Calculated properties

- Hg5Se2Te3 in R3m, +3% biaxial strain in the (001) plane: DFT-r2SCAN V/N 34.2 Å³/atom
- SrGdAl3O7 in Cmm2: PBE+U V/N 13.5 Å³/atom
- D022 NbPd3 in I4/mmm, -1.2% biaxial strain in the (100) plane: DFT-r2SCAN V/N 15.2 Å³/atom; vs measured: unstrained NbPd3 (I4/mmm): volume = 14.90 Å³/atom (diffraction)
- WMo in Ama2: EAM (force field) V/N 16.5 Å³/atom
- delta′-dititanium nitride, (001) in-plane biaxial strain of -3%: DFT-r2SCAN V/N 12.0 Å³/atom; vs measured: unstrained Ti2N (I41/amd): volume = 12.58 Å³/atom (diffraction)
- PdNiSi2 in P21/m, (001) in-plane biaxial strain of -1.5%: DFT-PBEsol V/N 13.0 Å³/atom
- IrAgGa6 in P-6m2: DFT-PBEsol V/N 17.2 Å³/atom
- defect stannite zinc gallium selenide: PET-OMAD-S (machine-learned potential) V/N 23.4 Å³/atom